First-principles data

As₄S₄·2H₂O (P1)
functional: r²SCAN+D4
mass per unit volume: 2.82 g cm⁻³
signed distance to the hull of all other phases (positive above): 42 meV per atom

Co₂Mn₂N (P4/mmm)
functional: r2SCAN
computed energy band gap: 0.00 eV

BaLi₂Si₂N₄ (P2/m)
functional: HSE06
computed smallest direct band-gap energy Eg,dir: 4.53 eV
mass per unit volume: 3.42 g cm⁻³

K2ReMnH6 (Fm-3m)
functional: r2SCAN
mass per unit volume: 4.64 g cm⁻³
signed distance to the hull of all other phases (positive above): 330 meV per atom
E_coh per atom: 2.60 eV per atom

Tm2YbCO2 (P-3m1)
functional: r2SCAN
remark: 4f moments left out; the magnetic order is undecided
net magnetization: 0.02 μB per atom

AlIn₂TlF₆ (I4/mmm)
functional: HSE06
computed smallest direct band-gap energy Eg,dir: 3.16 eV

MoCrCl₄F₂ (P4/m)
functional: PBE+U
computed energy band gap: 1.04 eV

MgCoH3 (Pnma)
functional: r2SCAN
enthalpy of formation: -0.21 eV per atom

silver antimony selenide (P3̄m1)
functional: HSEsol
computed smallest direct band-gap energy Eg,dir: 0.79 eV
mass per unit volume: 6.90 g cm⁻³
signed distance to the hull of all other phases (positive above): 54 meV per atom
measured: AgSbSe2 (halite, Fm-3m): density 6.6 g/cm³

GeC3P (C2/m)
functional: r²SCAN+rVV10
net magnetization: 0.00 μB per atom

Mn₃SeS₂ (Cmcm)
functional: HSE06
average volume per atom: 18.4 Å³ per atom

CdBiO₂I (I4mm)
functional: HSE06
computed energy band gap: 2.48 eV
measured: CdBiO2I (alloy, I4/mmm): band gap 2.52 eV (nanostructure, optical absorption edge)

Lu₂Po₂Se (R3̄m)
functional: r²SCAN+rVV10
enthalpy of formation: -1.41 eV per atom

YPt4In4 (P63/mmc)
functional: r2SCAN
net magnetization: 0.00 μB per atom

SnCrO₄ (I4₁md)
functional: r²SCAN+U
computed energy band gap: 0.07 eV

manganese copper nitride (P4/mmm)
functional: r2SCAN
mass per unit volume: 6.62 g cm⁻³
E_coh per atom: 3.97 eV per atom
density of states at the Fermi level: 0.40 per eV per atom